First-principles data

MgCuNiIn (F-43m) by r2SCAN-L -> formation energy -0.14 eV per atom
MnCoTiSi2 (I-4m2) by MACE-MPA-0 (machine-learned potential) -> formation energy -0.53 eV per atom
C12F8N4O2 (C2/m, #12) by LDA (remark: doubtful: it includes the strain energy of another functional's geometry) -> formation energy -0.61 eV per atom
Pb3SnSeTe2S (Fmm2) by HSE06 -> formation energy -0.45 eV per atom
Mo3NbSe6Te2 (P3m1, #156) by OFR2 (remark: doubtful: it includes the strain energy of another functional's geometry) -> formation energy -0.66 eV per atom
CrZr2NbN4 (I-4m2), spins ferromagnetic by PBEsol -> formation energy -1.39 eV per atom
Pd5Co3 (P2/m, #10) by MACE-MPA-0 (machine-learned potential) (remark: not the ground state) -> formation energy 0.05 eV per atom
Sr2Se3 (P-1, #2) by rMS-RPBEl -> formation energy -1.56 eV per atom
C2H6N10O2 (P-1) by PBEsol+D3 -> formation energy -0.33 eV per atom; vs expt.: formation enthalpy 425.7 kJ/mol (oxygen bomb combustion calorimetry)
SnLaSr2O (P4/mmm, #123) by PBEsol -> formation energy -1.53 eV per atom
BaMnFeP2O8 (R3) by r2SCAN (remark: not the ground state; doubtful: two programs disagree under PBEsol) -> formation energy -2.52 eV per atom
Zn3NaTlO4 (Cm, #8) by LAK (remark: doubtful: it includes the strain energy of another functional's geometry) -> formation energy -1.53 eV per atom
SrMnGe (P4/nmm) by LDA -> formation energy -0.26 eV per atom
WAg2Ni2 (C2/m) by r2SCAN -> formation energy 0.39 eV per atom
As2S2Se (R3m, #160) by r2SCAN+D3(BJ) -> formation energy -0.12 eV per atom
Cd4Pb4S7Se (P3m1, #156) by MACE-MPA-0 (machine-learned potential) -> formation energy -0.50 eV per atom
Ag2SrGeS3Se (P21, #4) by PBEsol+D3 (remark: doubtful: it includes the strain energy of another functional's geometry) -> formation energy -0.86 eV per atom
Ti3Si (Fm-3m, #225) by SevenNet-l3i5 (machine-learned potential) -> formation energy -0.36 eV per atom
C5H10F6N2O4Se2 (P21/c, #14) by r2SCAN-L (remark: doubtful: it includes the strain energy of another functional's geometry) -> formation energy -0.55 eV per atom
Pb4SSe2Te (I-42m, #121) by PBEsol -> formation energy -0.23 eV per atom
TiPt (P213, #198) by PET-OMAD-S (machine-learned potential) -> formation energy -0.84 eV per atom
Sn4HgPt2 (R-3m, #166) by HSE06 (remark: doubtful: it includes the strain energy of another functional's geometry) -> formation energy -0.43 eV per atom
TaMn2Ga (P4/mmm) by LDA -> formation energy -0.19 eV per atom
HfSe2 (P63/mmc) by LDA -> formation energy -1.19 eV per atom